Computed values

Formula	Symmetry	Case	Theory	Remark	Result	measured
CaCu$_9$Cd$_2$	-	slab cut parallel to the (100) plane, thickness ~8 Å, Hg replacing the outermost Cd atoms	DFT (LDA)	-	E$_{vac}$ − E$_F$ 4.4 eV	-
AgMnBr3	C2/m, No. 12	-	DFT-PBEsol	-	enthalpy of formation -0.7 eV/atom	-
Ag$_3$Cu$_4$	I4mm, No. 107	Zn at the Cu position (ZnCu) (site 2 of 4), doped with 5% zinc	DFT-PBEsol	-	DOS within ~0.4 eV of E$_F$ 0.283 states/eV per atom	-
Ta$_2$NiAl$_3$	P6$_3$/mmc, No. 194	-	EAM (force field)	doubtful: it relaxed to a cell whose proportions differ from the given one's by over 8%	single-crystal elastic constant C44 29.24 GPa; Poisson's ratio from the Hill-averaged bulk and shear moduli 0.374; aggregate compressional wave velocity V$_P$ 4.401 km s⁻¹; transverse elastic wave velocity in the polycrystal 1.973 km s⁻¹; Debye temperature from elastic wave velocities 263.2 K	-
Cd$_2$ZnTe$_3$	Cc, No. 9	(010)-oriented surface, thickness t = 6.7 Å	hybrid DFT (HSE06)	-	electron affinity 3.4 eV	-
CoPt2Al4	R-3m	-	DFT (r2SCAN)	-	DOS within ~0.2 eV of E$_F$ 0.150 states/eV per atom	-
FrRbSb$_3$	Fmmm, No. 69	neutral Fr vacancy (VFr), cell size N$_{atoms}$ = 30	DFT-PBEsol	-	theoretical gap between the highest occupied and lowest unoccupied levels 0.000 eV	-
HfTi$_3$Rh$_4$Si$_4$	Pm, No. 6	-	PET-OMat-S (machine-learned potential)	-	G$_{Hill}$ 81.72 GPa; VRH-averaged elastic modulus E 213.1 GPa; maximum phonon frequency at Γ (simulation cell) 396.0 cm⁻¹; TiRhSi–HfRhSi mixing energy (Pnma endmembers as reference) 3.331 meV per atom; Poisson's ratio from the Hill-averaged bulk and shear moduli 0.303; aggregate compressional wave velocity V$_P$ 6.071 km s⁻¹	-
Ta$_3$Nb$_4$Rh	-	slab cut parallel to the (110) plane, thickness ~9 Å, V replacing the outermost Nb atoms	DFT-PBEsol	-	DOS within ~0.2 eV of E$_F$ 1.208 states/eV per atom; spin polarisation in the vicinity of the Fermi level 1.18 %; highest spin moment of any atom 1.323 μ_B	-
MgTi2Sn	P4/mmm	-	HISS	-	single-crystal elastic constant C33 154.9 GPa; single-crystal elastic constant C44 93.84 GPa; Poisson's ratio from the Hill-averaged bulk and shear moduli 0.220	-
CsPbI3	Cmcm	neutral Pb vacancy, 30-atom cell	DD-r2SCANH	-	theoretical maximum gap around the Fermi energy 2.641 eV; highest spin moment of any atom 0.303 μ_B	-
Ir$_2$NiGa	Fm$\bar{3}$m, No. 225	Pt at the Ir position (PtIr), 1 in every 16 substituted	MACE-MPA-0 (machine-learned potential)	-	substitution energy -0.4 eV	-
face-centered cubic nickel	-	(110)-oriented surface, thickness t = 4.9 Å	MACE-MPA-0 (machine-learned potential)	-	surface energy per unit area 2.7 J/m²	Ni (Fm-3m): mean surface energy = 1.86 J/m² (in ultra high vacuum or helium)
Pb$_2$GeTe$_2$Se	C2/c, No. 15	-	DFT (r2SCAN)	doubtful: the cell and its end members may not have kept one structure	Pb$_2$GeTe$_3$–Pb$_2$GeSe$_3$ mixing energy (Immm endmembers as reference) 9.514 meV per atom	-
beta-nickel pyrophosphate	-	(110)-oriented surface, thickness t = 9.9 Å	DFT (r2SCAN)	not the ground state	net magnetic moment μ 0.4 Bohr magnetons per atom	-
Hf$_3$ZrRu$_4$Co$_{16}$	P$\bar{4}$3m, No. 215	-	DFT (r2SCAN)	-	DOS within ~0.4 eV of E$_F$ 0.986 states/eV per atom; spin polarisation in the vicinity of the Fermi level -55.21 %; highest spin moment of any atom 1.768 μ_B; ZrRuCo$_4$–HfRuCo$_4$ mixing energy (F$\bar{4}$3m endmembers as reference) 0.181 meV per atom	-
GaAl4PAs4	Imm2	(010) surface, 10.0 Å film	r2SCAN+D3(BJ)	doubtful: it includes the strain energy of another functional's geometry	surface energy per unit area 1.0 J/m²	-
GdOCl	P4/nmm	(100) surface, 3.9 Å film	DFT-PBEsol	-	electron affinity 3.7 eV	-
Al$_2$AsSb	P3m1, No. 156	neutral Sb vacancy (VSb) (site 1 of 2), 32-atom supercell, referenced to the pure elements	DFT (r2SCAN)	-	energy of formation 3.7 eV	-
rhenium trioxide (ReO$_3$)	P6/mmm, No. 191	(10$\bar{1}$0)-oriented surface, thickness t = 6.2 Å	DFT (r2SCAN)	-	surface energy per unit area 1.0 J/m²	-
ReMoB$_4$	Cm, No. 8	-	DFT (r2SCAN)	-	DOS within ~0.4 eV of E$_F$ 0.233 states/eV per atom	-
Ca$_2$MgPAs	Cmc2$_1$, No. 36	-	hybrid DFT (HSE06)	-	harmonic mean of the directional hole effective masses 0.440 m0	-
Ti4Ru5Sn	P4/mmm	(110) surface, 8.7 Å film	vdW-DF3-opt1	doubtful: it includes the strain energy of another functional's geometry	surface energy per unit area 2.5 J/m²	-
Ca$_2$Au$_3$Sn$_2$	C2/m, No. 12	neutral Ca-on-Au antisite defect (CaAu) (3-fold site), cell size N$_{atoms}$ = 42	DFT-PBEsol	-	DOS within ~0.4 eV of E$_F$ 0.336 states/eV per atom	-
Rb$_2$NaMnO$_4$	P2$_1$/m, No. 11	(010)-oriented surface, thickness t = 5.9 Å	HSEsol	-	net magnetic moment μ 0.2 Bohr magnetons per atom	-
Hf$_2$Zr$_2$TaNb$_3$Sn$_4$	C2, No. 5	-	DFT-PBEsol	-	theoretical electronic band gap 0.0 eV	-
Co2TeO3Cl2	P21/m	sheet, 1 layer	N12	-	net magnetic moment μ 0.8 Bohr magnetons per atom	-
IrAl$_3$	Cmcm, No. 63	(001)-oriented surface, thickness t = 4.2 Å	MS-B86bl	-	DOS within ~0.2 eV of E$_F$ 0.609 states/eV per atom	-
GeAsSe	C2/m, No. 12	-	r2SCAN+D3(BJ)	-	cell volume per atom 25 Å3/atom	GeAsSe (Pnna): volume = 24.94 Å³/atom (diffraction)
strontium orthostannate (Sr$_2$SnO$_4$)	P4$_2$/ncm, No. 138	vanadium at the Sn position, 1 in every 4 substituted	PBEsol+SOC	-	theoretical maximum gap around the Fermi energy 1.984 eV; theoretical gap between the highest occupied and lowest unoccupied levels 0.069 eV	undoped Sr2SnO4 (Cmce): optical gap = 4.6 eV (roughly, at an unstated temperature, by optical absorption)
FePt$_4$	I4/m, No. 87	(110)-oriented surface, thickness t = 4.3 Å	hybrid DFT (HSE06)	doubtful: it includes the strain energy of another functional's geometry	surface energy per unit area 2.3 J/m²	-
Cs2TlSb	Imm2	(100) surface, 11.5 Å film	DFT (r2SCAN)	-	surface energy per unit area 0.3 J/m²	-